Calculated properties

crystal	symmetry	system	method	remark	net moment [μB/atom]	measured
Ag1 P2 Se6 V1	#5	-	LDA	-	0.20	saturation moment per atom 0.15 μB (isothermal magnetization)
Ni2Ag3Sn2	Pnma	-	PBE	-	0.00	-
sodium ferrite (NaFeO2)	#12	-0.5% biaxial strain in the (100) plane	LDA+U	-	0.00	unstrained NaFeO2 (R-3m): saturation moment per atom 1.25 μB (in a saturating field, pulsed-field magnetization to 25 T)
vanadyl molybdate (VMoO5)	#85	+3.6% shear strain between [001] and [110]	LDA	-	0.10	-
Cr1 Mo1 O4	#35	+2% uniaxial strain along [100]	PBEsol	-	0.00	-
Fe1 O5 Zn4	#1	-	PBE+U	-	0.40	-
Br1 N1 Na1 Ti1	#160	+3% biaxial strain in the (0001) plane, other dimensions held	SCAN	-	0.25	-
Co2 Ni1 Pd1	#11	-	PBEsol	-	1.09	-
KMgNiO6I	P312	+2.4% biaxial strain in the (0001) plane	r²SCAN	-	0.20	-
LiFePO4	R-3	+3% biaxial strain in the (0001) plane	PBE	not the ground state	0.00	unstrained LiFePO4 (orthorhombic olivine, Pnma): saturation moment per atom 0.6286 μB (single crystal, in a saturating field, 5 K, pulsed-field magnetization)
TiMo2CrB4	Amm2	+2% biaxial strain in the (100) plane	PBE	-	0.09	-
Bi2 Fe1 O6 Ru1	#146	+1% biaxial strain in the (0001) plane	PBEsol	-	0.39	-
Fe2 Ta1	#227	on the lattice of ZrFe2	PBE	-	0.95	-
Li1 O4 V2	#227	-1.5% biaxial strain in the (001) plane	r²SCAN	-	0.43	-
Ag1 Cr1 Te2	#160	+3% biaxial strain in the (0001) plane	r2SCAN+rVV10	-	0.75	-
C1 Cr1 Te1	#31	-	LDA	-	0.72	-